When Th2HfTaON5 [Pc] is calculated with DFT-r2SCAN, the ΔEf is -2.12 eV atom⁻¹.
When cubic AcO [Fm-3m] is calculated with DFT-r2SCAN, the net spin moment is 0.00 μB/atom.
We ran DD-r2SCANH with spin-orbit coupling on cubic GaBF4 [P213] and found that its calculated band gap Eg is 8.56 eV.
When the tetragonal Y2RuIr(102) surface [P4/mmm] is calculated with DFT-r2SCAN, the work function Φ is 3.70 eV.
We ran DFT-r2SCAN on orthorhombic NbMoCo2Si2 [Pmn21] (remark: the magnetic order is undecided) and found that its max. atomic moment is 0.27 μ_B, its saturation magnetic polarisation Js is 0.09 T, its magnitude of the spin polarisation P at the Fermi energy is 4 % and its energy advantage of parallel spin alignment over the best alternative arrangement is 2 meV per magnetic atom.
We ran DFT-r2SCAN on orthorhombic Sr2PtH2 [Pnma] (no spin) and found that its average volume per atom is 20.7 Å^3/atom.
We ran DFT-r2SCAN on hexagonal Ni3GaTe2 [P63/mmc] and found that its net spin moment is 0.00 μB/atom.
We ran r2SCAN+rVV10 on rhombohedral Li2BaMg2Si2 [R-3m] and found that its average volume per atom is 22.3 Å^3/atom. As measured, it has a volume of 22.52 Å³/atom (293 K, diffraction).